DFT results

HSE06 run on NiNbO4 (space group P2/c) finished: magnitude of the largest Ni magnetic moment within atomic spheres = 0.93 μ_B
r2SCAN run on MoCr4Ru intermetallic (space group #216) finished: volume per atom = 12 A^3/atom
r2SCAN run on Y2Ru2Zn3 intermetallic (space group #12) finished: electronic density of states at the Fermi level N(E_F) = 0.66 per eV per atom
r2SCAN run on lanthanum nickel boride (LaNi2B) (space group #180) finished: volume per atom = 14 A^3/atom
r2SCAN+U run on potassium sodium neptunium bromide (K2NaNpBr6) (space group #14) finished: NN Np–Br separation = 2.90 Å, NN Na–Br separation = 2.95 Å, NN K–Br separation = 3.30 Å
r2SCAN run on ScZnAl2 intermetallic (space group #63) finished: interband ε_2 averaged over 800–2500 nm = 34
r2SCAN run on Y3Ni2Ga4 intermetallic (space group #12) finished: average Bader volume of Y = 15.6 Å^3, average Bader volume of Ni = 19.4 Å^3, average Bader volume of Ga = 21.3 Å^3
r2SCAN run on Sr2Mg3 intermetallic (space group #64) finished: ρλ along the worst axis = 29.3 ×10⁻¹⁶ Ω m²
r2SCAN run on Mo3CoPtN (space group P213) finished: electronic density of states at the Fermi level N(E_F) = 0.72 per eV per atom
r2SCAN run on LiB6O9F (space group Pna21) finished: energy above hull (E_hull) = 0.0 meV atom⁻¹, cohesive energy of the solid = 6.46 eV/atom, density = 2.21 g/cc
r2SCAN run on rhodium nickel germanide (Rh2NiGe) (space group #69) finished: ε_2 at 3 eV excluding the intraband (Drude) term = 16, ε_2 at 5 eV excluding the intraband (Drude) term = 8.0
r2SCAN run on cerium palladium germanide (Ce2Pd3Ge5) (space group #72) finished: E_f = -0.8 eV/atom
r2SCAN run on Ta4ZnGeC2 (space group #187) finished: bulk modulus B = 201 GPa
r2SCAN run on copper gold indium sulfide (CuAuIn2S4) (space group #42) finished: electron effective mass m_e* along the a direction = 0.17 mₑ, effective electron mass in the c direction = 0.25 mₑ, conduction-band effective mass along b = 0.36 mₑ
r2SCAN+rVV10 shifted to the HSE06 gap run on potassium lead neptunium chloride (KPb2NpCl8) (space group #10) finished: refractive index extrapolated to infinite wavelength = 1.84, optical permittivity ε_opt = 3.38, refractive index at a wavelength of 589 nm = 1.89, long-wavelength birefringence = 0.069, optical birefringence at 589 nm = 0.082, Abbe number V_d = 22
r2SCAN+U+rVV10 shifted to the HSE06 gap run on TlCuMn2Cl8 (space group P-3) finished: calculated absorption onset energy minus bandgap = 0.16 eV, E_onset (direct absorption, α = 10/μm) = 1.03 eV, direct absorption coefficient at 589 nm = 10 per μm, ideal solar cell efficiency for a 0.5 μm thick absorber with direct absorption only = 23.3 %
r2SCAN run on Zr2Cr30P19 (space group P-6) finished: calculated E_g = 0.0 eV
r2SCAN+rVV10 shifted to the HSE06 gap run on Fr4ZnAs2 (space group R-3m) finished: refractive index extrapolated to infinite wavelength = 2.41, optical permittivity ε_opt = 5.80, refractive index at a wavelength of 589 nm = 3.09, long-wavelength birefringence = 0.235, optical birefringence at 589 nm = 0.247, E_onset (direct absorption, α = 1/μm) = 1.92 eV
r2SCAN run on ZnInF3 (space group Pm-3m) finished: second-order elastic constant C11 = 125 GPa, second-order elastic constant C12 = 66.0 GPa, second-order elastic constant C44 = 31.5 GPa
HSE06 run on CdZn3O4 (space group P3m1) finished: calculated E_g = 1.7 eV; vs measured: CdZn3O4 (alloy, P63mc): band gap 2.46 eV (film, near-band-edge luminescence)
r2SCAN run on lutetium bismuth oxide (LuBiO4) (space group #14) finished: ⟨q_Bader⟩(Lu) = 2.26 e, ⟨q_Bader⟩(Bi) = 2.63 e, ⟨q_Bader⟩(O) = -1.22 e
r2SCAN run on sodium thorium plutonium nitride (Na2ThPuN4) (space group #10) finished: calculated minimum direct band gap = 0.55 eV, calculated band gap including spin-orbit coupling = 0.46 eV
r2SCAN run on titanium tantalum vanadium carbide (Ti2TaVC4) (space group #10) finished: magnetic moment on the vanadium atom = 0.30 μ_B
r2SCAN+U run on NaCrV2O7 (space group C2) finished: energy above hull (E_hull) = 10 meV atom⁻¹, density = 3.51 g/cc